BaNbS3 (Pm-3m, #221) | r2SCAN | cell volume per atom: 23.2 A^3/atom
Mo6SnPb (Pm-3, #200) | MACE-MPA-0 (machine-learned potential) | cell volume per atom: 16.8 A^3/atom
C2H2N2S (Pnma, #62), at 8 GPa | rVV10 | cell volume per atom: 10.1 A^3/atom
CH3N3O2S (P-1, #2), at 0.5 GPa | rVV10 | cell volume per atom: 10.8 A^3/atom; vs lab value: CH3N3O2S (P-1) at ambient pressure: volume 11.45 Å³/atom (120 K, diffraction)
Cu2ZnTiS2Se2 (Ama2, #40) | PET-OMat-S (machine-learned potential) | cell volume per atom: 20.8 A^3/atom
thiourea (CH4N2S) phase VI (Pnma, #62) | r2SCAN+D3(BJ)-ATM | cell volume per atom: 10.5 A^3/atom
PbSnMgTe3 (C2/m, #12), C2 configuration, 57% heteroatomic pairs | PBEsol | cell volume per atom: 30.2 A^3/atom
Pt2In3 (P-3m1, #164), under uniaxial strain of -3% in the [11-20] direction | SevenNet-0 (machine-learned potential) | cell volume per atom: 20.8 A^3/atom
InCuO (Cmme, #67) | PBEsol | cell volume per atom: 17.0 A^3/atom
Ta2W3Mo2 (R-3m, #166), (0001) in-plane biaxial strain of -1% | HSE12s | cell volume per atom: 16.0 A^3/atom
CaRu2S5O (Cm, #8), under uniaxial strain of +2% in the [100] direction | PBEsol | cell volume per atom: 16.1 A^3/atom
Y2InGaAl3Sb7 (Cm, #8) | PBEsol | cell volume per atom: 29.2 A^3/atom
LiCa2AgCl6 (R3), +1% biaxial strain in the (0001) plane | PET-MAD-S 1.6 (machine-learned potential) | cell volume per atom: 24.8 A^3/atom
magnesium pyrovanadate (P-1, #2), under uniaxial strain of -0.5% in the [010] direction | SevenNet-0 (machine-learned potential) | cell volume per atom: 12.6 A^3/atom; vs lab value: unstrained Mg2V2O7 (P-1): volume 12.13 Å³/atom (diffraction)
Cr4RhPt (F-43m) | TM | cell volume per atom: 12.2 A^3/atom
antimony sulfide (P21/m, #11) | r2SCAN+D3(BJ) | cell volume per atom: 25.0 A^3/atom; vs lab value: Sb2S3 (Pnma): volume 24.37 Å³/atom (diffraction)